Crystal	Symmetry	Case	Functional	Remark	Calculated VBM–CBM gap [eV]	experiment
VNi$_2$Ge	-	thin (010)-oriented layer, thickness ≈ 8 Å, indices referred to the ordered cell, Co substituted for the outermost Ni	HSE06	-	0.00	-
MnFe$_4$	Fmmm, orthorhombic	-	LDA	-	0.00	-
V$_5$Ga$_3$	I-4m2, tetragonal	(100) surface plane, 7.3 Å thick film	r2SCAN+SOC	-	0.00	-
BaSrPbF$_6$	Imm2, orthorhombic	-	r²SCAN	-	5.40	-
NaFeGe$_2$O$_6$ pyroxene	-	(110) surface plane, 13.1 Å thick film	HSE06	not the ground state	3.75	-
ZrPt$_7$Si$_2$	I4/mmm, tetragonal	-	optB88-vdW	-	0.00	-
MnAl$_5$	P6$_3$22, hexagonal	(10-10) surface plane, 8.2 Å thick film	PBEsol	doubtful	0.00	-
Sc3BC3	P4/mmm	(110) surface, 11.7 Å film	r2SCAN+rVV10	-	0.00	-
V$_5$S$_4$	I4/m, tetragonal	(101) surface plane, 11.8 Å thick film	HISS	-	0.00	-
Mn$_5$Fe$_2$Ni$_3$	Cmmm, orthorhombic	(110) surface plane, 4.6 Å thick film	PBEsol+DMFT	-	0.00	-
CsRbAuCl	R3m, rhombohedral	-	sX-LDA	-	2.52	-
TaAlB	Cmcm	(001) surface, 7.7 Å film	HISS	-	0.00	-
Cu$_2$ZrS$_3$	C2/m, monoclinic	-	HISS	-	1.89	-
TiTe$_4$	P4/mcc, tetragonal	(110) surface plane, 9.1 Å thick film	r2SCAN+SOC	doubtful: the gap is so narrow that the bands may be crossed or inverted	0.02	-
NbPtGe	P2$_1$/m, monoclinic	(010) surface plane, 5.8 Å thick film	HSE06	-	0.00	bulk NbPtGe (Pnma): band gap = 0 eV (metallic, no gap)
CaZnGe	P-6m2, hexagonal	-	r²SCAN	-	0.00	-
ordered GaP$_{0.8}$As$_{0.2}$	I-4m2, tetragonal	(100) surface plane, 3.9 Å thick film	PBEsol	-	1.61	bulk GaP0.8As0.2 (alloy, F-43m): band gap = 2.06 eV (polycrystal, indirect, photovoltaic and luminescence)
Tl$_3$AgAl$_2$F$_{10}$	Pmm2, orthorhombic	-	DD-r2SCANH	-	7.37	-
Cr$_8$Ru$_5$	R-3m, rhombohedral	(10-11) surface plane, 11.8 Å thick film	HSE06	-	0.00	-
HfTiCu	-	(110) film, about 11 Å thick, with Pd for the outermost Cu	HSE06	-	0.00	-
RbHgSbSe$_3$	P2$_1$/c, monoclinic	(001) surface plane, 4.2 Å thick film	HSE06	-	1.84	bulk RbHgSbSe3 (P21/c): band gap = 1.7 eV (powder, diffuse reflectance)
Sc4AgCu2Ga	R-3m	(10-10) surface, 4.0 Å film	r2SCAN+D3(BJ)	-	0.00	-
YCu$_2$Zn	Pnma, orthorhombic	-	r2SCAN+SOC	-	0.00	-
Co5Se8	F-43m	(001) surface, 4.8 Å film	r2SCAN-L	-	0.00	-
Sc$_2$TiNbGe$_2$	P-4m2, tetragonal	(001) surface plane, 7.3 Å thick film	PBEsol	-	0.00	-
VW$_2$CN$_2$	P-6m2, hexagonal	(11-20) surface plane, 7.1 Å thick film	HSE06	-	0.00	-
YFe$_4$Ge$_2$	-	thin (100)-oriented layer, t ≈ 7 Å, outermost Ge atoms replaced with Pb	BEEF-vdW	-	0.00	-
Au$_3$Ag$_2$Zn$_2$	C2/m, monoclinic	-	PBEsol	-	0.00	-
LaNiBi	F-43m, cubic	-	sX-LDA	doubtful: the gap is so narrow that the bands may be crossed or inverted	0.04	-
Mn$_4$FeRu$_3$Ni$_4$Ga$_4$	P-43m, cubic	-	HSE06	-	0.00	-
B$_2$CS	I-42d, tetragonal	-	r²SCAN	-	1.63	-
Ta2WN3	P-6m2	(11-20) surface, 4.4 Å film	HSE06	-	0.00	-